DFT results

Be2GaSi2N5 (C222_1) / r2SCAN meta-GGA / cell volume per atom: 8.9 Å³ per atom
Co2CrGe (Fm-3m), (110) surface, slab: large / r2SCAN meta-GGA / nitrogen adsorption energy calculated with the r²SCAN functional: -1.75 eV / oxygen adsorption energy calculated with the r²SCAN functional: -1.30 eV / r2SCAN adsorption energy of N relative to that of O: -0.45 eV
ZnInAl2AsSe4 (P1) / r²SCAN+rVV10 / density: 4.64 g/cm3 / formation energy with respect to competing phases: 28 meV atom⁻¹ / atomization energy per atom: 3.67 eV/atom
Rb2CuMgAlTe4 (C222) / HSE06 hybrid DFT / calculated direct gap E_g^dir: 2.40 eV / calculated band gap including spin-orbit coupling: 2.21 eV
natrotantite (Na2Ta4O11), NSP calculation / r²SCAN+U / calculated direct gap E_g^dir: 4.13 eV [measured: Na2Ta4O11 (R-3c): smallest direct gap 4.5 eV (powder, UV-vis diffuse reflectance)]
V2Ga2C (P-3m1) / r2SCAN meta-GGA / magnetic moment per atom: 0.00 μB/atom
HgCdBe2Te4 (I-4), H(i) / the study of a defect (r²SCAN+rVV10, against HSE06's band edges) / defect formation energy E_f (E_F at midgap, most favorable chemical potentials): 2.02 eV
Sc2WAl3(02-21) surface (R-3m) / r2SCAN meta-GGA / E_vac − E_F: 3.75 eV
WMoB2(110) surface (I4_1md) / DFT-LDA / E_vac − E_F: 5.05 eV
Sc6Hf2N7 (Fm-3m) / r2SCAN meta-GGA / cell volume per atom: 12.2 Å³ per atom
InSbSe (P3m1) / r²SCAN+rVV10 / cell volume per atom: 31.5 Å³ per atom
Fe8AuB8 (Pmmn) / r2SCAN meta-GGA / E_form: -0.22 eV/atom
Pd4Bi (R-3m) / r2SCAN meta-GGA / density: 12.60 g/cm3 / formation energy with respect to competing phases: 8 meV atom⁻¹ / atomization energy per atom: 3.94 eV/atom / DOS at E_F: 0.39 per eV per atom
OsSi2P4 (P21) / r2SCAN meta-GGA / cell volume per atom: 16.4 Å³ per atom
TaGaAs (C2/m), (20-1) surface / r2SCAN meta-GGA / E_vac − E_F: 4.18 eV
Cu12SnSi5O18 (P1) / B3LYP / density: 4.35 g/cm3 / formation energy with respect to competing phases: 144 meV atom⁻¹
Zr2Ge3 (Pmmn), slab: large / RPBE (remark: +0.17 eV on another face) / E_ad of H using RPBE: -0.17 eV
Mn2Ru3Si(010) surface (Immm) / r2SCAN meta-GGA / E_vac − E_F: 4.64 eV
BaSr(O2)2(100) surface (C2/m) / r²SCAN+rVV10 / semilocal ionization energy: 4.85 eV / electron affinity at the semilocal level: 1.96 eV
Ba2ZrTiS6 (Cm) / r²SCAN+rVV10 / magnetic moment per atom: 0.00 μB/atom
KGd3MgHfO8 (P-421m) / r2SCAN meta-GGA / compression modulus: 113 GPa
CaSiF6 (Pn-3) / r2SCAN meta-GGA / cell volume per atom: 14.3 Å³ per atom
Ti3Os5Ge2 (P4/mbm) / r2SCAN meta-GGA / magnetic moment per atom: 0.00 μB/atom
Zr35Te (P-6m2) / r2SCAN meta-GGA / cell volume per atom: 23.4 Å³ per atom
SO2F2(012) surface (Fmm2) / r²SCAN+rVV10 / γ_surf: 0.18 J/m²
KSc4Zr3N8 (R-3m) / r2SCAN meta-GGA / compression modulus: 180 GPa
Cu3Sn4 (C2/m) / r2SCAN meta-GGA / cell volume per atom: 19.7 Å³ per atom
griceite (LiF) / r2SCAN meta-GGA / magnetic moment per atom: 0.00 μB/atom
AgCuAuTaTe4(001) surface (P-42m) / r²SCAN+rVV10 / γ_surf: 0.45 J/m²
Ta2MoSi (P42/n) / r2SCAN meta-GGA / E_form: -0.40 eV/atom
Ba7Bi8TeCl40 (P2) / HSEsol / E_form: -1.59 eV/atom
RbZr4TaO2N4 (P-6m2) / r2SCAN meta-GGA / cell volume per atom: 12.7 Å³ per atom